Computed values

AlC2Nb (P3m1)
functional: PBEsol
remark: doubtful: the cell's symmetry or starting geometry may have kept it from a lower structure
energy of formation: 0.0 eV/atom

iron pyrite (ferrous disulfide)
functional: PBEsol
shear modulus (Hill average): 151.8 GPa
Young's modulus (Hill average): 356.8 GPa
elastic constant C11: 455.9 GPa
elastic constant C12: 46.54 GPa
elastic constant C44: 124.1 GPa
expt.: shear modulus = 125.7 GPa (pyrite, 298 K, Voigt-Reuss-Hill average), Young's modulus = 286.8 GPa (pyrite, 298 K, average value), C11 = 361 GPa (cubic, single crystal), C12 = 31 GPa (single crystal, ultrasonic), C44 = 105 GPa (pyrite, single crystal)

hexagonal Na3Sb (P63/mmc)
functional: PBEsol
bulk modulus: 21 GPa

zircon-type YAsO4 (I41/amd)
functional: r²SCAN+rVV10
remark: doubtful: it includes the strain energy of another functional's geometry
energy of formation: -2.7 eV/atom

AgFe3 (Pm-3m)
functional: EAM (force field)
shear modulus (Hill average): 42.30 GPa
Young's modulus (Hill average): 112.8 GPa
highest zone-centre vibration of the computed cell: 223.9 cm⁻¹
energy of mixing from Ag and Fe in the Fm-3m structure: 13.85 meV/atom
Poisson's ratio (Hill average): 0.333
longitudinal speed of sound in a polycrystal: 4.508 km/s

AlGaN3Sc (P3m1)
functional: PBEsol
hole mass (harmonic mean over directions): 0.692 m_e
shear modulus (Hill average): 144.0 GPa
Young's modulus (Hill average): 357.9 GPa
elastic constant C11: 471.0 GPa
elastic constant C12: 131.4 GPa

MoRu (P-3m1)
functional: LDA
energy of formation: 0.1 eV/atom

CuAu-ordered GaInP2
functional: PET-OMAD-S (machine-learned potential)
remark: without LO-TO splitting
top optical phonon: 330 cm-1
expt.: GaInP2 (alloy, F-43m): highest zone-centre phonon = 372 cm⁻¹ (infrared transmission)

OTe3Zn4 (P-43m)
functional: PBE
remark: doubtful
density of states within about 0.4 eV of the Fermi level: 0.142 states/eV per atom

fluorite cadmium difluoride (Fm-3m)
functional: r²SCAN
mean electron mass: 0.40 m_e
expt.: electron mass = 0.4 m_e

calcium disilicide (CaSi2) (Fm-3m)
functional: vdW-DF-C09
volume: 24 Å³/atom
expt.: CaSi2 (P-3m1): volume = 22.25 Å³/atom (diffraction)

α-stannous telluride
functional: PBE
volume: 34 Å³/atom
expt.: SnTe (Fm-3m): volume = 31.55 Å³/atom (diffraction)

beryllium (Be) (P63/mmc), +1.2% uniaxial strain along [0001]
functional: PBEsol
volume: 8 Å³/atom
expt.: unstrained Be (P63/mmc): volume = 8.11 Å³/atom (diffraction)

Sc2AlN3 (P-3m1)
functional: PBEsol
density: 4.315 g/cm³
mean distance to the nearest neighbour: 2.152 Å
lattice constant a: 3.074 Å
lattice constant c: 7.473 Å
mean distance from the Al site to its 6 nearest neighbours: 2.102 Å

D022 vanadium trialuminide, +4.5% uniaxial strain along [110]
functional: r²SCAN
volume: 15 Å³/atom

α-dilithium oxide
functional: LDA
volume: 8 Å³/atom
expt.: volume = 8.26 Å³/atom (diffraction)

Nb2Si (P-3m1)
functional: PBE
density of states within about 0.2 eV of the Fermi level: 0.534 states/eV per atom
mean Fermi velocity: 5.459 10⁵ m/s

C (Fd-3m), +2% biaxial strain in the (001) plane, other dimensions held
functional: PBEsol
remark: doubtful
energy relative to the unstrained cell: 16.00 meV/atom

NiAs-type SnCu (P63/mmc)
functional: PET-OMAD-S (machine-learned potential)
energy of formation: -0.1 eV/atom

hcp scandium (P63/mmc)
functional: r²SCAN
resistivity from phonons at 300 K (in the basal plane): 84.05 μΩ cm
resistivity from phonons at 300 K (along c): 34.82 μΩ cm
electron-phonon coupling constant λ: 0.630
electrons' mean free path at 300 K: 1.883 nm
expt.: resistivity = 64.2 μΩ cm (α, hcp (A3), in the basal plane, 298 K), resistivity = 30 μΩ cm (hcp, along c, 298 K)

B2 ScAg (Pm-3m), +1% uniaxial strain along [001]
functional: r²SCAN
resistivity times mean free path, ρλ (in the basal plane): 10.28 10⁻¹⁶ Ω m²
resistivity times mean free path, ρλ (along c): 9.872 10⁻¹⁶ Ω m²
energy relative to the unstrained cell: 0.375 meV/atom
uniaxial stress, positive in tension: 0.638 GPa

β-trimagnesium diarsenide
functional: HSE06
calculated band gap: 1.5 eV
expt.: Mg3As2 (cubic, Ia-3): band gap = 2.6 eV

B4P3Sb (P-43m)
functional: LDA
volume: 13 Å³/atom

omega-titanium
functional: PBEsol
mean Fermi velocity: 2.354 10⁵ m/s
shear modulus (Hill average): 64.36 GPa
Young's modulus (Hill average): 163.7 GPa
elastic constant C11: 205.9 GPa
elastic constant C12: 86.69 GPa
elastic constant C13: 57.84 GPa
expt.: shear modulus = 60 GPa (polycrystal, resonant ultrasound), Young's modulus = 152 GPa (polycrystal, resonant ultrasound), C11 = 178.9 GPa (300 K, measured polycrystal stiffness), C12 = 90.2 GPa (300 K, measured polycrystal stiffness), C13 = 60.8 GPa (300 K, measured polycrystal stiffness)

calcite-type cadmium(II) carbonate
functional: r²SCAN
lattice constant a: 4.964 Å
lattice constant c: 16.28 Å
density: 4.944 g/cm³
mean distance to the nearest neighbour: 1.494 Å
expt.: a = 4.923, c = 16.287 Å (calcite type), density = 5.03 g/cm³ (otavite, calculated from X-ray cell)

Mg2Ni3B (R-3m)
functional: PBE
volume: 12 Å³/atom

zinc-blende CdTe (F-43m), +1.5% biaxial strain in the (001) plane, other dimensions held
functional: LDA
mean electron mass: 0.04 m_e
expt.: unstrained CdTe (zincblende, F-43m): electron mass = 0.11 m_e (300 K)

C2HfTi (I41/amd), on the lattice of TiTaC2
functional: PBEsol
calculated band gap: 0.0 eV

AlBN2 (Pmc21)
functional: LDA
remark: doubtful
hole mass (harmonic mean over directions): 0.928 m_e

Li (Fm-3m)
functional: PBE
bulk modulus: 14 GPa
expt.: Li (bcc, Im-3m): bulk modulus = 11.6 GPa (298 K)

GaAl2P3 (I-4m2), +0.8% uniaxial strain along [001]
functional: LDA
calculated band gap: 1.4 eV

NaCl-type caesium fluoride, at 3 GPa
functional: TASK
hole mass (harmonic mean over directions): 1.671 m_e